Simulation summary

HSE06 gives delafossite copper aluminum oxide [#166] (-0.8% uniaxial strain along [11-20]) a computed min. direct gap of 3.978 eV.
DD-RSH-CAM predicts that scheelite-type scandium vanadate (-1% biaxial strain in the (110) plane) has a computed min. direct gap of 4.952 eV. Experimentally, unstrained ScVO4 (I41/amd) has an optical gap of 3.49 eV (77 K, lowest band of the luminescence excitation spectrum).
LDA gives XeBr2 (xenon dibromide) [#139] a computed min. direct gap of 1.689 eV.
HSE06 predicts that Sn2CdO5 [#63] (on the lattice of ZnSn2O5) has a computed min. direct gap of 2.730 eV.
r2SCAN+D4 gives alpha-bismuth telluride (-3.6% uniaxial strain along [1-100]) a computed min. direct gap of 0.731 eV. Experimentally, unstrained Bi2Te3 (R-3m) has a smallest direct gap of 0.18 eV.
r2SCAN predicts that ordered Ga0.4Al0.6N [#44] (at 10 GPa) has a computed min. direct gap of 3.965 eV. In the lab, Ga0.4Al0.6N (alloy, P63mc) shows a band gap of 5.0 eV (film, 10 K, band-edge photoluminescence peak).
HSE06 predicts that ordered WSe0.25Te1.75 [#8] (+1.6% uniaxial strain along [001], other dimensions held) has a computed min. direct gap of 1.168 eV.
vdW-DF3-opt2 gives ordered ZnS0.75Te0.25 [#160] (-1.5% uniaxial strain along [0001]) a computed min. direct gap of 0.260 eV.
HSE06 predicts that Hg2Mg2Se3Te [#160] (+1% biaxial strain in the (11-20) plane) has a computed min. direct gap of 0.756 eV, a strain-induced change in total energy of 1.375 meV per atom and an average in-plane stress (σ_xx + σ_yy)/2 (tensile > 0) of 0.747 GPa.
PBEsol predicts that InCuSiS4 [#82] has a computed min. direct gap of 1.531 eV.
evGW0@r2SCAN predicts that half-Heusler PtTiGe [#216] (-1.5% biaxial strain in the (110) plane) has a computed min. direct gap of 2.339 eV.
GW (G₀W₀@HSE06) gives Mg2GeO4 [I-42m] a computed min. direct gap of 7.124 eV. When Mg2GeO4 (spinel, Fd-3m) is measured, the optical gap is 5.1 eV (film, spectroscopic ellipsometry).
GFN1-xTB (tight binding) gives Si5CGe4 [I-4m2] (+3.6% shear strain between [110] and [001]) a computed min. direct gap of 0.235 eV.
HSE06 predicts that B2PAs [#26] (+2.4% biaxial strain in the (001) plane) has a computed min. direct gap of 1.656 eV, a strain-induced change in total energy of 19.02 meV per atom and an average in-plane stress (σ_xx + σ_yy)/2 (tensile > 0) of 9.645 GPa.
GW (G₀W₀@PBE) gives ordered MgS0.5Se0.5 [#166] a computed min. direct gap of 4.072 eV.
DSH predicts that SnO2 (tin dioxide) [#87] has a computed min. direct gap of 5.646 eV. When SnO2 (rutile, P42/mnm) is measured, the band gap is 3.6 eV (direct, low temperature).